Calculated properties

r2SCAN+rVV10 predicts that InSe2 in C2/m has a calculated band gap of 0.5 eV.
HSE gives RhLaSe3 in Pnma a calculated band gap of 0.7 eV.
B3LYP predicts that BaZnO2 in P3121 has a calculated band gap of 4.2 eV.
HSE gives W4Sr7O19 in C2/m a calculated band gap of 4.2 eV.
HSE gives NbCu2AgSe4 in P-42m a calculated band gap of 2.1 eV.
HSE gives CdCu2GeSe2S2 in C2 a calculated band gap of 1.2 eV.
optB86b-vdW predicts that CaGe in Cmcm has a calculated band gap of 0.0 eV.
HSE predicts that SrHfO3 in Pnma has a calculated band gap of 5.9 eV. As measured, SrHfO3 (Pnma) has a band gap of 6.1 eV (film, spectroscopic ellipsometry).
r²SCAN predicts that Na2Au3Sn5 in Cmc21 has a calculated band gap of 0.0 eV.
HSE gives TiGeO4 in I41md a calculated band gap of 3.2 eV.
r²SCAN predicts that Zn4Se3S in P-43m has a calculated band gap of 2.0 eV.
r2SCAN+rVV10 predicts that KIn2Sb2 in P63/mmc has a calculated band gap of 0.0 eV.
r2SCAN+rVV10 gives ordered GeTe0.5Se0.5 in R-3m a calculated band gap of 0.2 eV.
HSE predicts that SrZn2N2 in P-3m1 has a calculated band gap of 1.6 eV. Experimentally, it has a band gap of 1.6 eV (powder).
r2SCAN+rVV10 gives Sn4KSe8 in R-3m a calculated band gap of 0.0 eV.
HSE gives BeHgSn2As4 in I-42m a calculated band gap of 0.5 eV.